Calculated properties

crystal & space group & case & measured & functional & E_form [eV per atom] \\
\hline
Zn2NH2F3 & P21/m, #11 & - & - & r2SCAN+rVV10 & -1.62 \\
NaSrPt2 & P-6m2 & - & - & r2SCAN+rVV10 & -0.44 \\
AuSnSb (gold tin antimonide) & P63/mmc, #194 & - & - & r²SCAN & -0.05 \\
AgNbBr6 (silver niobium bromide) & R-3, #148 & - & - & r2SCAN+rVV10 & -0.85 \\
HgCl (mercury chloride) & R3m, #160 & - & Hg2Cl2 (tetragonal, I4/mmm): formation enthalpy = -266 kJ/mol & HSE06+D3 & -0.58 \\
AgF (silver fluoride) & Pm-3m, #221 & - & AgF (rock salt (B1), Fm-3m): formation enthalpy = -204.6 kJ/mol (298.15 K) & r²SCAN & -1.15 \\
Cs4LuSc3O8 & P1 & - & - & r²SCAN & -2.90 \\
TiSiTe & P4/nmm, #129 & - & - & rev-vdW-DF2 & -0.64 \\
Zr2ScO5Br & Pmn21, #31 & - & - & r2SCAN+D4 & -3.53 \\
Y3Sc2Ge3 & Cm & - & - & r²SCAN & -0.90 \\
Li2CoIn & F-43m & no spin & - & r²SCAN & 0.08 \\
CsPb2Nb3O10 (cesium lead niobium oxide) & Pmc21, #26 & - & - & r²SCAN & -2.50 \\
Zr-Hg compound ZrHg3 & Pm-3m, #221 & - & - & r2SCAN+rVV10 & -0.17 \\
SmBi(PO4)2 & P21 & - & - & r²SCAN & -2.68 \\
Zr-Nb compound Zr2Nb5 & I4/mmm, #139 & - & - & GGA-PBEsol & 0.03 \\
MgZnMo3O8 (magnesium zinc molybdenum oxide) & P63mc, #186 & - & - & r²SCAN & -2.23 \\
CsCl-type RuTi & - & - & formation enthalpy = -154 kJ/mol (by calorimetry) & r²SCAN & -0.84 \\
CsSbB6O12 & R3, #146 & - & - & r2SCAN+rVV10 & -2.40 \\
Li-Y-Cu compound LiYCu4 & F-43m, #216 & - & - & GGA-PBEsol & -0.19 \\
LiSnAsTe & Pca21 & - & - & r²SCAN & -0.49 \\
Pr-Rh-Sn compound PrRhSn & P-62m, #189 & - & - & r2SCAN+rVV10 & -0.91 \\
YGaH2 (yttrium gallium hydride) & Cmcm, #63 & - & - & r²SCAN & -0.57 \\
YGe2 (yttrium germanide) & Cmmm, #65 & - & - & r²SCAN & -0.61 \\
La-Ni-Ga compound La2NiGa10 & I4/mmm, #139 & - & - & r²SCAN & -0.54 \\
Mn2FeCoNi & Cmmm & - & - & r²SCAN & -0.16 \\
NaBa2RuH5 (sodium barium ruthenium hydride) & I4mm, #107 & - & - & r²SCAN & -0.46 \\
Nb3TeI7 & P63mc, #186 & - & - & r2SCAN+rVV10 & -0.68 \\
Zn2P2Se6 & C2/m, #12 & - & - & r2SCAN+rVV10 & -0.38 \\
Pt4ZnGaSi (platinum zinc gallium silicide) & P4/mmm, #123 & - & - & GGA-PBEsol & -0.60 \\
Ga2Se3 (gallium selenide) & R3m, #160 & - & Ga2Se3 (cubic, F-43m): formation enthalpy = -408.8 kJ/mol (298 K) & r2SCAN+rVV10 & -0.61 \\
Ra-Au compound RaAu & P63/mmc, #194 & - & - & r²SCAN & -0.61 \\
HgPbP2 (mercury lead phosphide) & I-42d, #122 & - & - & r²SCAN & 0.16 \\